Computed values

## La6N2Se3S (#5)
HSE06 hybrid DFT results
E_form: -1.89 eV/atom

## LaCuO2 (#194)
PBEsol+U results
cell volume per atom: 17.9 A^3/atom
measured: LaCuO2 (R-3m): volume = 18.10 Å³/atom (diffraction)

## CaThF6 (Fm-3m)
optB86b-vdW results
remark: doubtful: it includes the strain energy of another functional's geometry
E_form: -4.10 eV/atom

## Be2Cd2HgS5 (#160)
r2SCAN meta-GGA results
calculated Eg: 1.10 eV

## KLiTl2O2 (#8)
r2SCAN meta-GGA results
static εr: 9.9

## NaCu2Ag3Cl6 (#5)
DFT-LDA results
remark: doubtful: it includes the strain energy of another functional's geometry
E_form: -0.72 eV/atom

## MoIr2Si2 (#164)
DFT (PBEsol) results
DOS within ~0.2 eV of EF: 0.785 states/eV per atom
G_VRH: 70.22 GPa
isotropic Young's modulus in the Voigt–Reuss–Hill (VRH) scheme: 191.6 GPa
single-crystal elastic constant C11: 368.7 GPa
single-crystal elastic constant C12: 179.5 GPa
single-crystal elastic constant C13: 179.2 GPa

## Tl4CuAg3S4 (I-42m)
SCAN+rVV10 results
remark: doubtful: it includes the strain energy of another functional's geometry
E_form: -0.26 eV/atom

## Hf2ZrSSe5 (#8), -1% biaxial strain in the (001) plane
rVV10 results
cell volume per atom: 25.1 A^3/atom

## Ba3LaO4 (#139)
HSE06 hybrid DFT results
DOS within ~0.2 eV of EF: 0.197 states/eV per atom

## Ca2ScTaO6 (#123)
DFT-LDA results
cell volume per atom: 12.5 A^3/atom

## NbMoSSe3 (#156)
PBEsol+DMFT results
largest screened d-shell local moment in the paramagnetic phase: 0.236 μ_B
instantaneous d-shell moment (maximum over sites): 1.758 μ_B
QP mass enhancement: 1.147

## Ba4MgS5 (#166), on the lattice of Ba4MgSe5
r2SCAN+D3(BJ) results
mean clamped-ion dielectric constant: 4.500
static refractive index n(0) averaged over directions: 2.121
birefringence Δn (ne − no): -0.002

## L12 PtPd3, -1% biaxial strain in the (001) plane
SCAN results
remark: doubtful
mean Fermi velocity ⟨vF⟩: 2.690 10⁵ m/s

## In2CuO4 (P4/ncc), on the lattice of Bi2CuO4
r2SCAN meta-GGA results
lowest zone-center optical phonon frequency (negative if imaginary): 30.92 cm⁻¹

## LuScTi2O7 (#5)
r2SCAN meta-GGA results
remark: doubtful
CBM effective mass: 4.14 mₑ

## Zn4SSeTe2 (Cm), +1.5% uniaxial strain along [010]
HSE06 hybrid DFT results
cell volume per atom: 25.3 A^3/atom

## NbRuPdCu (Pmmm)
optB88-vdW results
E_form: -0.19 eV/atom

## BaMgPd2Ag2 (P-3m1)
r2SCAN meta-GGA results
lowest zone-center optical phonon frequency (negative if imaginary): 26.80 cm⁻¹

## Pd3In (#221), -1.5% biaxial strain in the (111) plane
r2SCAN+SOC results
DOS within ~0.2 eV of EF: 0.708 states/eV per atom
mean Fermi velocity ⟨vF⟩: 3.921 10⁵ m/s
total energy per atom referenced to zero strain: 6.439 meV per atom
average in-plane stress (tensile positive): -4.428 GPa

## RuAsP (#31), +2% biaxial strain in the (001) plane
PET-OMat-S+D3(BJ) (machine-learned potential) results
cell volume per atom: 15.9 A^3/atom

## MgCdZn2TeSe3 (#8), +2.25% shear strain between [010] and [001]
HSE06 hybrid DFT results
calculated Eg: 2.15 eV

## PtNiGe (#129)
AM05 results
cell volume per atom: 13.4 A^3/atom

## SnSi4C2Ge3 (#44)
DFT (PBEsol) results
DOS within ~0.2 eV of EF: 0.150 states/eV per atom